DFT results

Compound & Space group & Case & Theory & Remark & Result & measured \\
\hline
SnPb$_2$O$_6$ & #12 & - & WC & - & ΔE$_f$ -1.1 eV per atom & - \\
Li2PbZrSe4 & Pmm2 & - & GGA-PBEsol & - & ΔE$_f$ -1.0 eV per atom & - \\
Mn$_2$Co$_3$Ni$_3$ & #25 & - & GGA-PBEsol & - & unit-cell parameter a 3.460 Å; cell parameter along the b axis 4.902 Å; cell parameter along the c axis 4.907 Å; density 9.234 g/cm^3; mean NN distance 2.424 Å & - \\
InF (indium monofluoride) & - & 2D sheet & HSE06@PBE & - & valence band maximum below the vacuum level 5.3 eV & - \\
InS (indium monosulfide) & - & 2D sheet & PBE0@PBE & - & electron affinity 3.1 eV & - \\
Fe2Ni & P-3m1 & +1% biaxial strain in the (0001) plane & EAM (force field) & - & volume 12 Å3/atom & - \\
Mo$_2$S$_3$Se & #31 & - & GFN1-xTB (tight binding) & doubtful: it relaxed to a cell whose proportions differ from the given one's by over 8% & volume 18 Å3/atom & - \\
AlBP$_2$ & #12 & - & rev-vdW-DF2 & - & average distance from the P site to its first coordination shell 2.008 Å & - \\
In$_4$Ga$_2$P$_3$As$_3$ & #8 & uniaxial [001] strain of -2.25% & MACE-MPA-0 (machine-learned potential) & - & volume 26 Å3/atom & - \\
As$_2$Se$_3$ (arsenic selenide) & - & 2D sheet, uniaxial Δa/a$_0$ = +1.6%, with a the shortest lattice vector & r²SCAN & doubtful: it relaxed to a cell whose proportions differ from the given one's by over 8%; without LO-TO splitting & highest Γ-point phonon frequency 291 1/cm & - \\
rhombohedral KNbO3 & R3m & - & SevenNet-l3i5 (machine-learned potential) & - & volume 14 Å3/atom & KNbO3 (P4mm): volume = 12.98 Å³/atom (diffraction) \\
Fe$_4$CoPdNi$_2$ & #38 & - & GGA-PBEsol & - & density of states within about 0.2 eV of the Fermi energy 0.961 states/eV per atom; spin polarization near the Fermi level -63.67 %; maximum local spin moment 2.632 Bohr magnetons & - \\